## trigonal MoSeTe3Ti [P3m1], neutral Te vacancy (site 2 of 6), 36-atom cell
PBEsol results
remark: doubtful: the cell, or its vacuum, may be too small for this result
density of states within about 0.4 eV of the Fermi level: 0.371 states/eV per atom

## hexagonal vanadium monoselenide [P63/mmc], substitutional P impurity at the vanadium site, 1 in 18
HSE06 results
remark: not the ground state
net spin moment of the cell: 49.99 μB
largest spin moment on one atom: 2.684 μB

## Mg3ZnO4 [P4/nmm], F substituting for O (site 1 of 4), 3.12% F
HSE06 results
calculated gap between filled and empty levels: 0.000 eV

## hexagonal FeGeTa [P63mc]
PBEsol results
bulk modulus: 199 GPa

## Co2Ag5Al [P4mm]
PBEsol results
formation energy: 0.11 eV per atom

## monoclinic Co3Ni2V [C2/m]
SevenNet-0 (machine-learned potential) results
remark: doubtful: it relaxed to a cell whose proportions differ from the given one's by over 8%
volume: 10.8 Å³ per atom

## monoclinic GeKS4Y [P21], neutral K vacancy, 28-atom cell
TASK results
calculated widest gap near the Fermi level: 3.533 eV
calculated gap between filled and empty levels: 0.000 eV
measured: undoped GeKS4Y (P21): band gap 3.15 eV

## monoclinic In8Sn3Sr3 [C2/m], neutral Sn vacancy (12-fold site), 28-atom cell
r2SCAN results
density of states within about 0.4 eV of the Fermi level: 0.373 states/eV per atom

## monoclinic SSe5Sn2Zr [Cm], 2D sheet, 2 layers
r2SCAN+D3(BJ) results
cleavage energy: 0.31 J/m²

## monoclinic HO2RbS [C2/m], substitutional F impurity at the O site (site 2 of 3), 1 in 16
LDA results
net spin moment of the cell: 1 μB
largest spin moment on one atom: 0.300 μB

## cubic AuBiCa, (110) surface plane, 4.8 Å film
PET-OMAD-S (machine-learned potential) results
surface energy: 0.67 J/m²

## Hg2ZnSeTe2 [P3m1], neutral Se-on-Hg antisite (next to 4 Te), 24-atom cell
r2SCAN results
net spin moment of the cell: 2 μB
largest spin moment on one atom: 0.588 μB

## TiMn2Al [Fm-3m], (110) surface, 4.2 Å film
r2SCAN results
remark: doubtful
surface energy: 1.88 J/m²

## hexagonal Cu2Rh3Y [P6/mmm], substitutional Hf impurity at the Y site, 1 in 6
r2SCAN results
density of states within about 0.4 eV of the Fermi level: 0.884 states/eV per atom

## Al2CaTe4, (100) thin film, about 12 Å thick (on the ordered crystal's own axes)
HSE06 results
calculated band gap: 2.37 eV

## triclinic MoNbS5SeTa [P1]
rev-vdW-DF2 results
density of states within about 0.4 eV of the Fermi level: 0.612 states/eV per atom

## tetragonal GeNSc3 [P4/mbm]
PBEsol results
elastic constant C33: 221.1 GPa
elastic constant C44: 73.85 GPa
Poisson's ratio (Hill average): 0.242
longitudinal speed of sound in a polycrystal: 7.016 km/s
transverse speed of sound in a polycrystal: 4.092 km/s
elastic Debye temperature: 535.5 K

## monoclinic Al2In5P4Sb3 [Cm], neutral Al self-interstitial, 42-atom cell, from the pure elements
HSE06 results
remark: doubtful: it includes the strain energy of another functional's geometry
formation energy: 2.49 eV

## SnSi3 [Imm2], (010) surface, 13.2 Å film, hydrogen-capped
HSE06 results
distance between the film's outermost nuclei other than H: 10.88 Å
shortest distance between two atoms other than H: 2.360 Å

## tetragonal ordered Sn0.25Ge0.75 [I-42d], substitutional Sb impurity at the Sn site, 1 in 8
r2SCAN results
density of states within about 0.4 eV of the Fermi level: 0.144 states/eV per atom

## Ca6Au5Cu [Cmmm]
r2SCAN results
lattice constant a: 5.077 Å
lattice constant b: 15.23 Å
lattice constant c: 7.216 Å

## monoclinic Mg6SSeTe4 [Cm]
r2SCAN results
formation energy: -1.20 eV per atom

## orthorhombic Si6VW2 [Immm], (010) surface plane, 7.8 Å film
r2SCAN+rVV10 results
density of states within about 0.2 eV of the Fermi level: 0.719 states/eV per atom

## rhombohedral PSc2Te2 [R-3m], 2D sheet, 3 layers
r2SCAN-L results
work function: 5.58 eV